Q: What does MACE-MPA-0 (machine-learned potential) give for Li2VNbO6 [No. 38]?
A: The G_VRH is 17.03 GPa, the Young's modulus (Voigt–Reuss–Hill average) is 46.76 GPa, the Hill-averaged Poisson ratio is 0.373, the polycrystalline longitudinal elastic wave velocity vl is 5.282 km/s, the aggregate shear-wave velocity VS is 2.377 km/s and the Debye temperature (elastic) is 331.3 K.

Task: estimate the PBE result for ZrTi2N3 [No. 139].
Answer: a 3.109 Å, unit-cell parameter c 13.14 Å, calculated density 5.989 g/cm^3 and mean nearest-neighbour distance 2.102 Å

Q: What does PBE give for In2AlGaO6 [No. 146]?
A: The a is 5.265 Å, the unit-cell parameter c is 13.80 Å, the calculated density is 6.353 g/cm^3, the mean nearest-neighbour distance is 1.976 Å, the smallest first-neighbour distance of indium is 2.134 Å and the longest In bond length in the first coordination shell is 2.290 Å.

Task: estimate the PBE result for SiO2 [No. 180] (at 10 GPa).
Answer: relative volume change -6.830 %

Task: estimate the PBEsol result for SnGe2Si5 [No. 156] (at 4 GPa).
Answer: volume per atom 21.2 A^3/atom

Task: estimate the rigid-ion Morse (force field) result for Sr2ZrTiO6 [No. 124].
Answer: volume per atom 13.1 A^3/atom

Task: estimate the PBE0 result for Na4HgAs2 [R-3m] (on the lattice of Na4HgP2).
Answer: computed energy band gap 2.05 eV

Q: What does PBE give for Tm2La5Ni2Cd [No. 127]?
A: The a is 12.31 Å and the unit-cell parameter c is 3.858 Å.

Q: What does LDA give for Heusler Co2MnSi?
A: The lowest optical phonon frequency at Γ (imaginary shown as negative) is 267.6 cm⁻¹.

Task: estimate the revTPSS result for CoPdSi2 [No. 4].
Answer: density of states N(E) averaged over approximately EF ± 0.2 eV 0.415 states/eV per atom

Q: What does PET-OMAD-S (machine-learned potential) give for Mo2SeTe3 [P21/m] (remark: doubtful: it includes the strain energy of another functional's geometry)?
A: The E_form is -0.34 eV per atom.

Task: estimate the SevenNet-0 (machine-learned potential) result for LaFeO3 [No. 167] (at 3 GPa).
Answer: volume per atom 12.3 A^3/atom
In experiments on LaFeO3 (Pnma) at ambient pressure, the volume is 12.14 Å³/atom (275 K, diffraction).

Q: What does LDA give for HfSe2 [No. 164] (on the lattice of HfS2)?
A: The density of states N(E) averaged over approximately EF ± 0.2 eV is 0.136 states/eV per atom.

Task: estimate the PBE+D3(BJ) result for AlB3N4 [No. 44] (at 1.5 GPa).
Answer: longest Al bond length in the first coordination shell 1.696 Å and relative volume change -3.952 %

Q: What does SCAN give for Zr4Al2CO [No. 164] (remark: doubtful: it includes the strain energy of another functional's geometry)?
A: The E_form is -1.17 eV per atom.

Task: estimate the PBE result for BaFe2ZrO6 [No. 123] (remark: doubtful: it includes the strain energy of another functional's geometry).
Answer: E_form -1.93 eV per atom

Task: estimate the LDA result for Ba2BiTaO6 [No. 148] (+2% biaxial strain in the (0001) plane).
Answer: volume per atom 15.6 A^3/atom

Task: estimate the WC result for ZrW2Mo [P2/m] (at 10 GPa).
Answer: density of states N(E) averaged over approximately EF ± 0.2 eV 0.722 states/eV per atom and mean carrier speed at the Fermi energy 5.319 10⁵ m/s

Task: estimate the PBE+U result for Zn2SiO4 [No. 139].
Answer: average electron effective mass 0.28 mₑ

Task: estimate the r2SCAN+rVV10 result for Se [P3121] (remark: doubtful: it relaxed to a cell whose proportions differ from the given one's by over 8%).
Answer: volume per atom 26.8 A^3/atom
In experiments on it, the volume is 26.10 Å³/atom (diffraction).

Task: estimate the PET-OMat-S (machine-learned potential) result for LaCeNiO4 [No. 107] (remark: doubtful: it relaxed to a cell whose proportions differ from the given one's by over 8%; without LO-TO splitting).
Answer: highest Γ-point phonon frequency 655 cm⁻¹

Q: What does PBE give for ScNbO4 [No. 26]?
A: The average electron effective mass is 2.75 mₑ.

Task: estimate the PET-OMat-S (machine-learned potential) result for Ba2MnVO6 [No. 25].
Answer: volume per atom 13.5 A^3/atom

Q: What does WC give for W2Mo3N5 [No. 187] (remark: doubtful: it includes the strain energy of another functional's geometry)?
A: The E_form is -0.62 eV per atom.

Task: estimate the PBE+U result for Ba5MoMn4O15 [No. 65].
Answer: maximum local spin moment 3.810 μ_B

Q: What does PBE+U give for Cu5FeF8 [No. 166]?
A: The a is 5.991 Å and the unit-cell parameter c is 19.01 Å.

Task: estimate the PBE result for NbTaCSi [No. 25] (on the lattice of NbWCSi).
Answer: density of states N(E) averaged over approximately EF ± 0.2 eV 0.471 states/eV per atom and mean carrier speed at the Fermi energy 2.892 10⁵ m/s

Q: What does PBEsol give for a two-dimensional structure of GeC (-0.8% uniaxial strain along a shortest lattice vector)?
A: The mean nearest-neighbour distance is 1.861 Å, the thickness excluding van der Waals radii is 0.000 Å, the smallest first-neighbour distance of germanium is 1.861 Å, the longest Ge bond length in the first coordination shell is 1.866 Å and the in-plane lateral strain is 0.277 %.

Task: estimate the LDA result for Ta2VN3 [No. 174].
Answer: volume per atom 10.3 A^3/atom

Q: What does r2SCAN give for HfZrO4 [No. 11]?
A: The average electron effective mass is 0.92 mₑ.

Q: What does r2SCAN give for rocksalt RbCl?
A: The a is 6.611 Å, the calculated density is 2.780 g/cm^3, the mean nearest-neighbour distance is 3.306 Å, the smallest first-neighbour distance of chlorine is 3.306 Å and the longest Cl bond length in the first coordination shell is 3.306 Å.
Experimentally, it has a = 6.54 Å (rock salt, 298 K) and a density of 2.76 g/cm³ (NaCl type).

Q: What does HSE06@PBE give for GeCO4 [No. 216]?
A: The computed energy band gap is 5.15 eV.